Calculated properties

r²SCAN run on LaCmAu2 (No. 57) finished: average volume per atom = 26.4 Å3/atom
r2SCAN+rVV10 run on trimanganese silicide (Mn3Si) (No. 139) finished: average volume per atom = 11.9 Å3/atom [measured: Mn3Si (Fm-3m): volume 11.71 Å³/atom (diffraction)]
r²SCAN run on Sc2SnB2 (No. 187), no spin finished: average volume per atom = 15.0 Å3/atom
r²SCAN run on CuWO3 (No. 13) finished: average volume per atom = 13.4 Å3/atom